{"compound": "MgKSb", "space_group": "P4/nmm, #129", "system": "-4.5% biaxial strain in the (110) plane", "method": "LDA", "cell length a [angstrom]": 4.685, "length of lattice vector c [angstrom]": 7.686, "density [g/cm^3]": 3.655, "mean nearest-neighbor separation [angstrom]": 3.017, "shortest Mg nearest-neighbour distance [angstrom]": 2.845, "longest Mg–neighbour distance in the first coordination sphere [angstrom]": 2.845, "measured": "unstrained MgKSb (P4/nmm): a = 4.812, c = 8.202 Å (diffraction)"}
{"compound": "NiMn₄Tm₂B₄", "space_group": "C2/m, #12", "method": "PBE", "cell length a [angstrom]": 10.01, "unit-cell parameter b [angstrom]": 5.001, "length of lattice vector c [angstrom]": 6.785, "β (conventional cell) [deg]": 127.0}
{"compound": "Ca2BiTaO6", "space_group": "P21/c", "method": "PBEsol", "cell length a [angstrom]": 8.719, "unit-cell parameter b [angstrom]": 5.431, "length of lattice vector c [angstrom]": 5.813, "density [g/cm^3]": 6.830, "mean nearest-neighbor separation [angstrom]": 2.101, "β (conventional cell) [deg]": 90.56}
{"compound": "Co₇Mn", "space_group": "P4/mmm, #123", "system": "+3% biaxial strain in the (001) plane", "method": "PBEsol", "cell length a [angstrom]": 5.769, "length of lattice vector c [angstrom]": 2.628, "density [g/cm^3]": 8.876, "mean nearest-neighbor separation [angstrom]": 2.422, "shortest Co nearest-neighbour distance [angstrom]": 2.418, "longest Co–neighbour distance in the first coordination sphere [angstrom]": 2.435}
{"compound": "Ta2W3Ge5Si5", "space_group": "Cm", "system": "-3.6% uniaxial strain along [010]", "method": "PBEsol", "cell length a [angstrom]": 8.170, "unit-cell parameter b [angstrom]": 4.477, "length of lattice vector c [angstrom]": 12.29, "density [g/cm^3]": 11.09, "mean nearest-neighbor separation [angstrom]": 2.612, "shortest Ta nearest-neighbour distance [angstrom]": 2.606}
{"compound": "TaNbAsP", "space_group": "Cm", "system": "-1.2% uniaxial strain along [010]", "method": "r2SCAN", "cell length a [angstrom]": 12.12, "unit-cell parameter b [angstrom]": 3.352, "length of lattice vector c [angstrom]": 10.21, "density [g/cm^3]": 9.512, "mean nearest-neighbor separation [angstrom]": 2.554, "shortest P nearest-neighbour distance [angstrom]": 2.524}
{"compound": "Mo₃WN₄", "space_group": "P2/m, #10", "system": "-0.5% uniaxial strain along [010]", "method": "PBEsol", "cell length a [angstrom]": 4.911, "unit-cell parameter b [angstrom]": 2.821, "length of lattice vector c [angstrom]": 5.670, "density [g/cm^3]": 11.15, "mean nearest-neighbor separation [angstrom]": 2.158, "shortest W nearest-neighbour distance [angstrom]": 2.155}
{"compound": "ScMgKN₂", "space_group": "P4̄m2, #115", "system": "at 3 GPa", "method": "PBEsol", "cell length a [angstrom]": 3.849, "length of lattice vector c [angstrom]": 5.988, "density [g/cm^3]": 2.552, "mean nearest-neighbor separation [angstrom]": 2.259, "average nearest-neighbor distance at the 4-coordinate Sc site [angstrom]": 2.102}
{"compound": "AlScO₃", "space_group": "R32, #155", "system": "at 2 GPa", "method": "PBEsol", "cell length a [angstrom]": 5.055, "length of lattice vector c [angstrom]": 13.51, "density [g/cm^3]": 3.996, "mean nearest-neighbor separation [angstrom]": 1.949, "shortest Al nearest-neighbour distance [angstrom]": 1.905, "longest Al–neighbour distance in the first coordination sphere [angstrom]": 1.987, "measured": "AlScO3 (perovskite, Pnma) at ambient pressure: density 4.28 g/cm³"}
{"compound": "wurtzite GaN", "system": "-2.4% uniaxial strain along [1-100]", "method": "PBEsol", "cell length a [angstrom]": 3.131, "length of lattice vector c [angstrom]": 5.203, "density [g/cm^3]": 6.196, "mean nearest-neighbor separation [angstrom]": 1.930, "shortest Ga nearest-neighbour distance [angstrom]": 1.930, "longest Ga–neighbour distance in the first coordination sphere [angstrom]": 1.949, "measured": "unstrained GaN (P63mc): density 6.1 g/cm³ (298 K); unstrained GaN (hexagonal, P63mc): a = 3.19, c = 5.18 Å"}
{"compound": "SnVS₃Se", "space_group": "P3m1, #156", "system": "-3.6% uniaxial strain along [1-100]", "method": "PBE+D3(BJ)", "cell length a [angstrom]": 3.433, "length of lattice vector c [angstrom]": 11.61, "density [g/cm^3]": 4.714, "mean nearest-neighbor separation [angstrom]": 2.468, "shortest Se nearest-neighbour distance [angstrom]": 2.652, "longest Se–neighbour distance in the first coordination sphere [angstrom]": 2.654}
{"compound": "Cr₂SiO₄", "space_group": "Fddd, #70", "system": "-1.5% uniaxial strain along [001]", "method": "PBE", "cell length a [angstrom]": 5.778, "unit-cell parameter b [angstrom]": 10.07, "length of lattice vector c [angstrom]": 10.90, "density [g/cm^3]": 4.104, "mean nearest-neighbor separation [angstrom]": 1.742, "shortest Si nearest-neighbour distance [angstrom]": 1.647, "measured": "Cr2SiO4 (Fddd): a = 5.7, b = 9.585, c = 11.165 Å (diffraction, on the paper's own axes)"}